- CoMnNiPt [Pmm2, no. 25]: PBE density of states N(E) averaged over approximately E$_{F}$ ± 0.2 eV 0.964 states/eV per atom, average Fermi velocity 2.575 10⁵ m/s, spin polarization ratio near the Fermi energy -23.35 %, max. atomic spin moment m$_{s}$ 3.158 μ_B
- CoFe [R$\bar{3}$m, no. 166]: PBEsol net magnetization 1.94 μ_B/atom [observed: CoFe (phase not stated): saturation moment per atom = 2.4 μB (293 K)]
- Mo$_{4}$S$_{3}$Se$_{3}$Te$_{2}$ [Pm, no. 6], biaxial ε$_{∥}$ = -2%, (001) plane: PET-MAD-S 1.6+D3(BJ) (machine-learned potential) E(ε) − E(0) 9.640 meV/atom, mean in-plane stress (negative in compression) -3.913 GPa
- S$_{4}$TiV, nanosheet: PBE density of states N(E) averaged over approximately E$_{F}$ ± 0.2 eV 0.511 states/eV per atom, spin polarization ratio near the Fermi energy 51.98 %, max. atomic spin moment m$_{s}$ 0.851 μ_B
- LaNi$_{2}$P$_{2}$ [I4/mmm, no. 139]: r2SCAN density of states N(E) averaged over approximately E$_{F}$ ± 0.2 eV 0.349 states/eV per atom
- GeO$_{5}$W [Amm2, no. 38]: PET-OMAD-S (machine-learned potential) G$_{H}$ 83.73 GPa, VRH-averaged elastic modulus E 219.1 GPa
- AlO$_{6}$Y$_{3}$ [Cm, no. 8]: MACE-MPA-0+D3(BJ) (machine-learned potential) incompressibility 88 GPa
- Mo$_{2}$S$_{7}$TeV$_{2}$ [P3m1, no. 156], under biaxial strain of +2% in the (0001) plane, other dimensions fixed: PBE+D3(BJ) net magnetization 0.13 μ_B/atom
- hcp Mg [P63/mmc], -2% biaxial strain in the (0001) plane: PET-OMAD-S (machine-learned potential) wavenumber of the lowest-lying optical phonon at the Brillouin zone centre (negative if imaginary) 133.2 cm^-1
- 2H-CSi: PBE0@PBE calculated bandgap 3.81 eV [observed: band gap = 3.3 eV (2H, indirect)]
- double perovskite Ba$_{2}$FeO$_{6}$W [Fm$\bar{3}$m, no. 225], biaxial ε$_{∥}$ = +1%, (001) plane: CHGNet 0.3.0 (machine-learned potential) mean atomic volume 14.2 Å^3/atom [observed: unstrained Ba2FeO6W (Fm-3m): volume = 13.46 Å³/atom (diffraction)]
- Ge7Si [P3m1]: rSCAN (remark: doubtful: it includes the strain energy of another functional's geometry) formation energy from the elements 0.02 eV/atom